First-principles data

| Compound | Symmetry | System | Method | Calculated band gap [eV] | experimental value |
|---|---|---|---|---|---|
| CaZnOTe | P63mc | - | DD-RSH-CAM | 2.84 | - |
| Au3NbSe2STe | Cm | - | PBEsol | 0.57 | - |
| ZrTiAu | I4mm | cell parameters taken from ZrTiPd | HSE06 | 0.00 | - |
| CaMgTl2I6 | Pm | - | rVV10 | 2.54 | - |
| K2PbGeBr6 | R3 | P = 1.5 GPa | DD-RSH-CAM | 2.93 | - |
| AuC2N3 | Cmcm | +1.2% equibiaxial strain in (001) | GW (G0W0 from PBE) | 4.05 | - |
| VP2 | C2/m | +0.8% [001] uniaxial strain | PBEsol | 0.00 | - |
| KSnH | Ama2 | - | r2SCAN | 0.63 | - |
| AgNi | Pm-3m | - | r2SCAN | 0.00 | - |
| Ca2LaTaO6 | R-3 | - | HSE06 | 5.33 | - |
| Pt3NbSe2Te6 | P3m1 | - | HSE06 | 0.00 | - |
| Zr2RuCo3 | R-3m | - | HSE06 | 0.00 | - |
| SrLaAuSTe2 | Cmcm | - | MS2 | 0.95 | - |
| NbNi2 | P6/mmm | - | HSE06 | 0.00 | - |
| GeS | Cmc21 | - | PBE0 | 2.02 | GeS (Pnma): band gap 1.59 eV (single crystal, room-temperature absorption) |
| K2BaSrI6 | R3 | - | HSE06 | 5.10 | - |
| SrPd2As2 | I4/mmm | - | PBEsol+DMFT | 0.00 | band gap 0 eV (ThCr2Si2 type, collapsed tetragonal, a metal, no gap) |
| D022 ZrAl3 | I4/mmm | - | HSE06 | 0.00 | ZrAl3 (tetragonal, I4/mmm): band gap 0 eV (a metal, no gap) |
| Zr3TeSe2 | R32 | - | HSE06 | 0.00 | - |
| HfAgGa | P-6m2 | cell parameters taken from HfPdGa | HSE06 | 0.00 | - |
| MgZnSe2 | R3m | P = 3 GPa | HSE06 | 2.96 | - |
| Ag2HgSiSe2Te2 | Fmm2 | - | HSE06 | 0.64 | - |
| NaAlSbH | P63mc | - | DD-PBE0 | 2.37 | - |
| Hf4InC2Se | P-6m2 | - | HISS+SOC | 0.00 | - |